Simulation summary

Calculations on BeZnSn2As4 in I-4, no. 82 with r2SCAN yield a volume per atom of 23.7 Å³ per atom.
With r2SCAN+rVV10, we obtain for LiMgPdAgSb2 in Pmm2 a volume per atom of 20.9 Å³ per atom.
Calculations on Cs4SnBr6 in R-3c with r2SCAN yield a volume per atom of 43.4 Å³ per atom.
With r2SCAN+rVV10, we obtain for Zr2S3 in R-3m, no. 166 a volume per atom of 20.7 Å³ per atom.
Calculations on Ca4CoHf5Ti5TaO28 in P1 with r2SCAN+rVV10 yield a volume per atom of 11.4 Å³ per atom.
With r2SCAN, we obtain for CoPd2Be15 in P3m1 a volume per atom of 8.6 Å³ per atom.
With r2SCAN+rVV10, we obtain for Ir3Ga2S2 in R-3m, no. 166 a volume per atom of 15.9 Å³ per atom.
Calculations on LiNb3O5F6 in C2/c, no. 15 with r2SCANh yield a volume per atom of 13.7 Å³ per atom.
With HSE06, we obtain for OsTeSe in P213, no. 198 (no spin) a volume per atom of 19.6 Å³ per atom.
Calculations on LiAl3Si6 in Cmmm, no. 65 with r2SCAN yield a volume per atom of 17.6 Å³ per atom.
Calculations on AgCdGa6Te10 in C2 with r2SCAN+rVV10 yield a volume per atom of 30.6 Å³ per atom.
With rev-vdW-DF2, we obtain for InAlSe3 in Cmc21, no. 36 a volume per atom of 26.0 Å³ per atom.
Calculations on SrTeO3 in C2/m, no. 12 with HSE06 yield a volume per atom of 18.9 Å³ per atom. Measurements on SrTeO3 (C2) find a volume of 17.89 Å³/atom (295 K, diffraction).
With r2SCAN, we obtain for ZnAl3GeN5 in P1, no. 1 a volume per atom of 10.8 Å³ per atom.
With r2SCAN, we obtain for K2SiS4 in C2/c, no. 15 a volume per atom of 27.8 Å³ per atom.
Calculations on Ta7CrFe8Sb8 in F-43m, no. 216 with r2SCAN yield a volume per atom of 17.2 Å³ per atom.